Computed values

r²SCAN+SOC gives Y5Cd [P4/mmm] a calculated band gap of 0.00 eV.

DFT (LDA) gives SrAu2SnS4 [I222] a calculated band gap of 0.94 eV.

hybrid DFT (HSE06) predicts that a (100)-oriented SrPdZnSn2 surface [P4/nmm] (d_slab = 9.1 Å) has a calculated band gap of 0.00 eV.

HISS gives a (010)-oriented Y7Pd2S2 surface [Imm2] (d_slab = 22.3 Å) a calculated band gap of 0.00 eV.

N12-SX gives a (11-20)-oriented KIrSe2 surface [R-3m] (d_slab = 7.7 Å) a calculated band gap of 1.20 eV.

hybrid DFT (HSE06) predicts that a (0001)-oriented La2Pd6P surface [R-3m] (d_slab = 17.0 Å) has a calculated band gap of 0.00 eV.

HSE12s predicts that a (10-11)-oriented slab of Ta6Mo (~8 Å thick ({653} of the parent cubic lattice), outermost Ta replaced by V) has a calculated band gap of 0.00 eV.

BEEF-vdW predicts that the (10-10) surface of Sc2AuAl3 [P63/mmc] (9.3 Å film) has a calculated band gap of 0.00 eV.

hybrid DFT (HSE06) predicts that a (110)-oriented Nb4Ru5Zn surface [P4/mmm] (d_slab = 8.9 Å) has a calculated band gap of 0.00 eV.

r²SCAN+rVV10 predicts that a sheet of SbVS4 [P2/m] (3 layers) has a calculated band gap of 0.00 eV.

optB88-vdW gives a (11-20) film of V2IrC (about 7 Å thick (on the ordered crystal's own axes)) a calculated band gap of 0.00 eV.

DFT (LDA) predicts that MoVC2 [P-3m1] has a calculated band gap of 0.00 eV.

MVS predicts that AgCl [R3m] has a calculated band gap of 1.95 eV. Measurements on AgCl (Fm-3m) find a band gap of 3.2 eV (indirect).

DFT (r2SCAN) predicts that a (11-20)-oriented GaSiO3 surface [P-31m] (d_slab = 9.4 Å) has a calculated band gap of 3.93 eV.

DFT (r2SCAN) gives the (010) surface of In3AlN2As2 [Cm] (9.1 Å film) a calculated band gap of 0.18 eV.

vdW-DF3-opt1 predicts that Rh2Pt [Pnma] has a calculated band gap of 0.00 eV.

hybrid DFT (HSE06) gives half-Heusler ZrNiBi a calculated band gap of 0.00 eV.

r²SCANh gives Bi4TeS5 [Pmn21] a calculated band gap of 1.92 eV.

HISS gives a (11-20)-oriented Ti2PdN surface [R-3m] (d_slab = 8.8 Å) a calculated band gap of 0.00 eV.

DFT (LDA) predicts that a nanosheet of InSb3S6 [Cmc21] (2 layers thick) has a calculated band gap of 1.32 eV.

hybrid DFT (HSE06) gives the (11-20) surface of Ti3InS6 [R-3] (5.8 Å film) (remark: doubtful) a calculated band gap of 0.37 eV.

HSE06+D3 gives a nanosheet of HfSn2S6 [P-31m] (1 ML) a calculated band gap of 2.01 eV.

DFT (LDA) gives Ti2HfSnS8 [P-1] a calculated band gap of 0.00 eV.

DFT (PBEsol) predicts that a (100)-oriented Rb2CaBr4 surface [C2/m] (d_slab = 12.2 Å) has a calculated band gap of 4.16 eV.

hybrid DFT (HSE06) predicts that RuNiAl2 [P4/mmm] has a calculated band gap of 0.00 eV.

hybrid DFT (HSE06) predicts that a (100)-oriented CdHg4STe4 surface [Imm2] (d_slab = 6.8 Å) has a calculated band gap of 1.60 eV.

HISS predicts that the (11-20) surface of MgHf2C [R3m] (6.5 Å film) has a calculated band gap of 0.00 eV.

hybrid DFT (HSE06) predicts that the (100) surface of CoPtNi2 [I4/mmm] (5.4 Å film) has a calculated band gap of 0.00 eV.

HISS predicts that Bi2Te2Se [P21/m] has a calculated band gap of 0.89 eV. In the lab, Bi2Te2Se (kawazulite, rhombohedral tetradymite-type, R-3m) shows a band gap of 0.3 eV (single crystal, 295 K, infrared reflectance with Kramers-Kronig analysis).

sX-LDA gives Cd2ZnS2Te [Imm2] a calculated band gap of 0.99 eV.

DFT (PBEsol) gives the (110) surface of RbLiZnO2 [C2/m] (12.7 Å film) a calculated band gap of 1.75 eV.

HISS predicts that a (11-20)-oriented slab of Ga3AlPSb3 (thickness: approx. 8 Å, indexing: ordered cell, substitution: As for outermost Sb) has a calculated band gap of 1.91 eV.